Computed values

- PbSrSO6 (P312): r2SCAN volume 13.4 Å3/atom
- CoVGe (P63/mmc), -1.6% biaxial strain in the (0001) plane: PET-OMAD-S (machine-learned potential) volume 11.9 Å3/atom
- Pt3Mg (Pm-3m): HSE06 volume 15.0 Å3/atom [lab value: Pt3Mg (P4/mmm): volume 14.00 Å³/atom (diffraction)]
- α-ZrNCl: PET-OMAD-S+D3(BJ) (machine-learned potential) volume 18.4 Å3/atom [lab value: ZrNCl (R-3m): volume 17.29 Å³/atom (diffraction)]